Calculated properties

rhombohedral SrGeF [No. 166], shear strain of +6.75% between the [11̄00] and [112̄0] directions; HSE06 hybrid DFT; calculated direct gap Eg,dir 0.972 eV; energy difference ΔE with respect to the unstrained lattice 11.16 meV/atom; σ_shear 2.499 GPa
trigonal YScH₂ClI₃ [No. 156]; r²SCANh; calculated direct gap Eg,dir 3.081 eV
triclinic C₆H₂₂Br₄N₂Sn [No. 2], pressure: 4 GPa; HSE06+D3(BJ); calculated direct gap Eg,dir 5.420 eV; harmonic average of the effective mass of holes over crystal directions 2.098 m0
orthorhombic Sc₂TaVO₈ [No. 38]; MGGAC; calculated direct gap Eg,dir 3.888 eV
rhombohedral ZrSe₂ [No. 166]; HSE06+D3(BJ); calculated direct gap Eg,dir 1.854 eV; vs observed: ZrSe2 (P-3m1): smallest direct gap = 1.61 eV
cubic K₃NaNb₄O₁₂ [No. 229]; HSE06 hybrid DFT; calculated direct gap Eg,dir 2.919 eV
rhombohedral GeSb₆S₁₀ [No. 166], pressure: 1.5 GPa; vdW-DF-C09; calculated direct gap Eg,dir 0.268 eV
Te2Se [R3m], +2.4% biaxial strain in the (0001) plane, other dimensions held; M05-2X; calculated direct gap Eg,dir 2.717 eV